Calculations on tetragonal Co3Ni (P4/mmm) with HSE06 yield a magnetic moment of 1.6 μB/atom.
With PBEsol, we obtain for hexagonal Pu2Ir3Rh3B4 (P6/mmm) (superlattice with a 2 + 2 repeat) (remark: doubtful: differences from other cells or methods may come from unequal k-meshes, smearings or other settings) a magnetic moment of 0.9 μB/atom.
Calculations on cubic VFe (Pm-3m) with LDA yield a magnetic moment of 0.4 μB/atom. In the lab, VFe (Pm-3m) shows a saturation moment per atom of 0.41 μB (saturation magnetisation).
Calculations on L12 FePt3 with LDA (VWN) (remark: not the ground state) yield a magnetic moment of 1.0 μB/atom. In experiments on Fe0.25Pt0.75 (alloy, Fm-3m), the saturation moment per atom is 0.94 μB (4.2 K, magnetization).
Calculations on hexagonal GdGa2 (P6/mmm) with r2SCAN+SOC yield a magnetic moment of 2.4 μB/atom.
Calculations on rhombohedral FeCoPd3 (R3m) with r²SCAN yield a magnetic moment of 1.2 μB/atom.
Calculations on tetragonal Co4CuAg (P4/nmm) (superlattice with a 2 + 2 repeat) with PBEsol yield a magnetic moment of 1.0 μB/atom.
Calculations on tetragonal Fe2Pt3Ni (P4/mmm) with AM05 yield a magnetic moment of 1.2 μB/atom.